## Mg2TlIn in R-3m
r2SCAN results
formation energy: -0.1 eV per atom

## PtCu3 in I4/mmm
r2SCAN results
formation energy: -0.2 eV per atom
experiment: PtCu3 (Pm-3m): formation enthalpy = -43.19 kJ/mol (powder, direct synthesis calorimetry)

## MgCu4P2 in #136
r2SCAN results
formation energy: -0.3 eV per atom

## MnFe2I6Br2 in #147
r2SCAN+U+rVV10 results
formation energy: -0.4 eV per atom

## PbMo6Se8 in #148
r2SCAN results
formation energy: -0.6 eV per atom

## Li3InPu3S8 in #166
r2SCAN results
formation energy: -1.7 eV per atom

## MnFeCl4 in C2/m
r2SCAN+U+rVV10 results
formation energy: -1.4 eV per atom

## Ni2ZnGe in #123
r2SCAN results
formation energy: -0.2 eV per atom

## Ag3AlF6 in #225
r2SCAN results
formation energy: -2.2 eV per atom

## NaInTe2 in #140
r2SCAN+rVV10 results
formation energy: -0.7 eV per atom

## AcMg3Sb3 in #148
r2SCAN+rVV10 results
formation energy: -0.8 eV per atom

## La2PdCu3 in Fmmm
r2SCAN results
formation energy: -0.4 eV per atom

## AlRu2O6 in #150
r2SCAN results
formation energy: -1.7 eV per atom

## Cu2PdF8 in #12
r2SCAN+rVV10 results
formation energy: -1.6 eV per atom

## Er2O2S in #164
r2SCAN results
formation energy: -3.6 eV per atom

## C9H4OF4 in P1
r2SCAN+rVV10 results
formation energy: -0.4 eV per atom